## palmierite (K$_{2}$PbS$_{2}$O$_{8}$)
DFT (LDA) results
average volume per atom: 13.0 Å³ per atom
expt.: volume 14.00 Å³/atom (diffraction)

## CsBrF$_{6}$ (cesium hexafluorobromate) (R$\bar{3}$m), +1.5% equibiaxial strain in (11$\bar{2}$0)
PET-OMat-S+D3(BJ) (machine-learned potential) results
average volume per atom: 19.6 Å³ per atom
expt.: unstrained CsBrF6 (R-3): volume 17.48 Å³/atom (diffraction)

## FeNi$_{2}$Te$_{4}$ (C2/m), +1% equibiaxial strain in (001)
DFT-PBEsol results
average volume per atom: 19.4 Å³ per atom

## NaSbS3 (Cmc21)
HSE06+D3(BJ) results
average volume per atom: 22.6 Å³ per atom